DFT (r2SCAN) predicts that rhombohedral BaSrNb6O12 [#160] has a mean atomic volume of 12.2 Å³ per atom. DFT (PBEsol) predicts that trigonal InAuSb2 [#156] has a mean atomic volume of 31.0 Å³ per atom. r2SCAN+rVV10 gives the (11-20) surface plane of rhombohedral GaAl3AsSb3 [#160] (film thickness 4.3 Å) an ionisation energy of 5.41 eV. DFT (PBE) predicts that LiAg3O2 [Ibam] has a mean atomic volume of 14.5 Å³ per atom. Measurements on it find a volume of 14.10 Å³/atom (diffraction). vdW-DF-cx gives a neutral Si monovacancy (V_Si) (site 3 of 5) in monoclinic Co4NiSi10 [#12] (45-site supercell) a density of states N(E) averaged over approximately E_F ± 0.4 eV of 0.328 states/eV per atom. DFT-LDA gives a sheet of 1T-HfSe2 [P-3m1] (1 layer) an ionisation energy of 5.62 eV. DFT (PBEsol) gives a neutral H interstitial in GeSi2N4 [Cc] (28-atom cell, from the pure elements) an energy of formation of 2.32 eV. RPBE predicts that Ti2GaAl [Pmmm] (remark: doubtful: it includes the strain energy of another functional's geometry) has a formation energy of -0.42 eV atom⁻¹. DFT (PBE) predicts that rhombohedral Mg4Al3In [#166] has a density of states N(E) averaged over approximately E_F ± 0.4 eV of 0.414 states/eV per atom. DFT (PBEsol) gives a neutral Zr monovacancy (V_Zr) in D023 ZrAl3 (40-site supercell) a density of states N(E) averaged over approximately E_F ± 0.4 eV of 0.292 states/eV per atom. DFT (PBE) predicts that the (100) surface of In3P2As [Imm2] (8.4 Å film) (remark: doubtful: it includes the strain energy of another functional's geometry) has a surface energy of 0.56 J m-2. DFT (PBE) gives a (001)-cut slab of Cu (approximately 7 Å thick, with Co on the outermost Cu sites) a density of states N(E) averaged over approximately E_F ± 0.2 eV of 1.178 states/eV per atom, a spin polarization near the Fermi level of -73.47 % and a max. atomic spin moment m_s of 1.891 μB. PET-OMat-S (machine-learned potential) gives the (11-20) surface plane of trigonal InGaNSb [#156] (film thickness 3.9 Å) a surface energy of 0.13 J m-2. DFT (PBEsol) predicts that a neutral Ge monovacancy (V_Ge) in hexagonal LaIr3Ge2 [#191] (pure-element reservoirs, 36-atom supercell) has an energy of formation of 2.46 eV. HSE06@PBE gives monoclinic CdZn4O5 [#8] a theoretical largest spacing between adjacent energy levels near the Fermi level of 1.623 eV and a theoretical highest occupied to lowest unoccupied eigenvalue gap of 1.623 eV. DFT-LDA predicts that the (11-20) surface plane of trigonal Al3P2As [#156] (film thickness 3.9 Å) has a CBM depth below vacuum of 4.02 eV.